DFT results

TASK predicts that the Mg3N2(10-10) surface [P63/mmc] (t_film = 9.0 Å) has an ionisation energy of 2.77 eV.
sX-LDA gives TeO3 [R-3c] a calculated maximum gap around the Fermi energy of 2.708 eV and a calculated HOMO-LUMO gap of 2.708 eV. In experiments on it, the optical gap is 3.1 eV (at an unstated temperature, by diffuse reflectance).
N12 gives Ca2AgInSe4 [I-42m] a hole effective mass (harmonic mean over directions) of 3.924 m_e, a Hill shear modulus of 5.03 GPa, a Young's modulus (Voigt–Reuss–Hill average) of 14.45 GPa, a C11 of 42.52 GPa, a C12 of 38.14 GPa and a C13 of 35.03 GPa.
r2SCAN predicts that Rh-site Ga (Ga_Rh) in SrRhPF [P4/nmm] (1 out of 8) has a density of electronic states g(E) within roughly 0.4 eV on either side of the Fermi level of 0.338 states/eV per atom.
HSE06 predicts that Mg-site Na (Na_Mg) in MgMoF5 [C2/c] (1 out of 4) (remark: not the ground state) has a calculated maximum gap around the Fermi energy of 2.436 eV, a total spin magnetic moment of the cell of 11 Bohr magnetons and a largest atomic spin magnetic moment of 1.934 Bohr magnetons.
r2SCAN gives Cs2InBiI6 [R3] (remark: doubtful) an enthalpy of formation of -1.22 eV atom⁻¹.
GAM gives Fe4NiPt5Cu2 [I4/mmm] a magnetic moment per atom of 1.20 μB per atom.
r2SCAN predicts that a neutral Nb vacancy (V_Nb) in TiNb2Sb [P42/mmc] (periodic cell with 32 atoms) has an average outward displacement of the defect's nearest neighbors of 0.016 Å and a maximum host-atom displacement of 0.094 Å.
r2SCAN gives the Hf2NiSi2(010) surface [C2/m] (t_film = 7.7 Å) an average nearest-neighbor distance of 2.439 Å, a height difference between the highest and lowest nuclei in the film of 6.127 Å and a minimum distance between any two atoms of 2.202 Å.
r²SCAN+SOC predicts that Cu-site Cd (Cd_Cu) (site 3 of 3) in Ni6Cu5Al [Immm] (1 out of 15) has a density of electronic states g(E) within roughly 0.4 eV on either side of the Fermi level of 0.960 states/eV per atom.
HSE12s gives the CoPd3(110) surface [P4/mmm] (t_film = 7.6 Å) a density of electronic states g(E) within roughly 0.2 eV on either side of the Fermi level of 0.295 states/eV per atom, a spin polarization ratio near the Fermi energy of -20.84 % and a largest atomic spin magnetic moment of 2.671 Bohr magnetons.
r²SCAN+rVV10 gives CoZnSnO4 [Imma] a largest atomic spin magnetic moment of 2.621 Bohr magnetons.